formula	space group	system	theory	result	measured
C15 HfNi2	Fd-3m	-	GGA-PBEsol	ρ 12.37 g/cc; mean distance to the closest neighbouring atom 2.552 Å; lattice parameter a 6.825 Å; average distance from the Ni site to its 6 nearest neighbors 2.413 Å	a = 6.906 Å (diffraction)
HfO2	C2/m	-	GGA-PBEsol	ρ 8.181 g/cc; mean distance to the closest neighbouring atom 1.981 Å; lattice parameter a 13.06 Å; lattice parameter b 3.940 Å; lattice constant c 6.950 Å; lattice angle β of the conventional cell 107.1 degrees	HfO2 (tetragonal, P42/nmc): density 10010 kg/m³, or 10.01 g/cm³
cubic BaSnO3	Pm-3m	-1% uniaxial strain along [001]	GGA-PBE	ρ 6.925 g/cc; mean distance to the closest neighbouring atom 2.257 Å; shortest Sn–neighbor distance in the first coordination shell 2.072 Å; d_max from Sn to its first coordination shell 2.097 Å; average strain perpendicular to the loading direction 0.232 %	unstrained BaSnO3 (perovskite type, Pm-3m): density 7.232 g/cm³ (X-ray cell volume)
wurtzite InN	-	-	GGA-PBEsol	ρ 6.946 g/cc; mean distance to the closest neighbouring atom 2.153 Å; lattice parameter a 3.531 Å; lattice constant c 5.704 Å; average distance from the In site to its 4 nearest neighbors 2.155 Å	density 6.81 g/cm³ (298 K), a = 3.544 Å (wurtzite, 300 K)
Ti2Al3C4	P63/mmc	-	r²SCAN	ρ 3.859 g/cc; mean distance to the closest neighbouring atom 2.040 Å; lattice parameter a 3.242 Å; lattice constant c 21.25 Å; average distance from the Ti site to its 6 nearest neighbors 2.277 Å	-
rock-salt SiC	Fm-3m	-	rVV10	ρ 3.933 g/cc; mean distance to the closest neighbouring atom 2.038 Å; lattice parameter a 4.076 Å; minimum distance from Si to any other atom 2.038 Å	SiC (α, P63mc): density 3.2 g/cm³ (ceramic, sintered)
Ti4Co7Ge6	Im-3m	-	GGA-PBE	ρ 7.690 g/cc; mean distance to the closest neighbouring atom 2.466 Å; lattice parameter a 7.658 Å; average distance from the Ti site to its 12 nearest neighbors 2.729 Å	-
MnAl	Pm-3m	-	LDA	ρ 5.691 g/cc; mean distance to the closest neighbouring atom 2.495 Å; lattice parameter a 2.881 Å; average distance from the Al site to its 8 nearest neighbors 2.495 Å	a = 2.98 Å (CsCl type); MnAl (τ (L1_0), P4/mmm): density 5.2 g/cm³
WRe	Cmmm	-	GGA-PBE	ρ 19.75 g/cc; mean distance to the closest neighbouring atom 2.715 Å; lattice parameter a 3.142 Å; lattice parameter b 4.472 Å; lattice constant c 4.430 Å; average distance from the Re site to its 8 nearest neighbors 2.724 Å	-
NiPt	R-3m	-	GGA-PBEsol	ρ 16.20 g/cc; mean distance to the closest neighbouring atom 2.602 Å; lattice parameter a 2.679 Å; lattice constant c 12.55 Å; average distance from the Pt site to its 12 nearest neighbors 2.640 Å	-
PdTe2	Pa-3	-	GGA-PBE	ρ 8.022 g/cc; mean distance to the closest neighbouring atom 2.767 Å; lattice parameter a 6.690 Å; average distance from the Te site to its 4 nearest neighbors 2.819 Å	PdTe2 (Cd(OH)2 (C6) type, P-3m1): density 8.3 g/cm³ (single crystal, X-ray density)
ScAlP2	P3m1	-	GGA-PBE	ρ 2.364 g/cc; mean distance to the closest neighbouring atom 2.430 Å; lattice parameter a 4.033 Å; lattice constant c 6.678 Å; average distance from the P site to its 4 nearest neighbors 2.483 Å	-